DFT results

- cubic BaSrSi4 (F-43m): HSE (remark: without LO-TO splitting) maximum zone-center phonon frequency (no LO-TO splitting) 418 cm^-1
- laitakarite (Bi4Se3), under uniaxial strain of -1.5% in the [1-100] direction: MACE-MPA-0+D3(BJ) (machine-learned potential) (remark: without LO-TO splitting) maximum zone-center phonon frequency (no LO-TO splitting) 160 cm^-1
- hexagonal NaAgLiSb (P6_3mc), biaxial ε∥ = -1%, (0001) plane: GGA-PBEsol (remark: without LO-TO splitting) maximum zone-center phonon frequency (no LO-TO splitting) 349 cm^-1
- tetragonal SnSiSe4 (I-4): PET-OMat-S (machine-learned potential) (remark: without LO-TO splitting) maximum zone-center phonon frequency (no LO-TO splitting) 411 cm^-1
- rhombohedral BaTiP2 (R-3m), fixed BaZrP2 cell: HSE (remark: without LO-TO splitting) maximum zone-center phonon frequency (no LO-TO splitting) 280 cm^-1
- tetragonal HfAlC2 (P4/mmm), under uniaxial strain of -2.4% in the [001] direction: HISS (remark: without LO-TO splitting) maximum zone-center phonon frequency (no LO-TO splitting) 736 cm^-1
- tetragonal Ga2S2Te (I4_1md), biaxial ε∥ = +0.75%, (110) plane: GGA-PBEsol (remark: without LO-TO splitting) maximum zone-center phonon frequency (no LO-TO splitting) 373 cm^-1
- trigonal BaSrCu2Zn2 (P-3m1): PET-OMAD-S (machine-learned potential) (remark: without LO-TO splitting) maximum zone-center phonon frequency (no LO-TO splitting) 178 cm^-1
- tetragonal NaLi2SeCl (I4mm): GGA-PBEsol (remark: without LO-TO splitting) maximum zone-center phonon frequency (no LO-TO splitting) 413 cm^-1
- β-silicon nitride: PET-OMat-S (machine-learned potential) (remark: without LO-TO splitting) maximum zone-center phonon frequency (no LO-TO splitting) 1029 cm^-1 [measured: highest zone-centre phonon = 1047 cm⁻¹ (Raman)]
- orthorhombic ScCdGaAl (Pmmm): GGA-PBEsol (remark: without LO-TO splitting) maximum zone-center phonon frequency (no LO-TO splitting) 290 cm^-1
- hexagonal SrPdSb (P6_3/mmc): HSE (remark: without LO-TO splitting) maximum zone-center phonon frequency (no LO-TO splitting) 201 cm^-1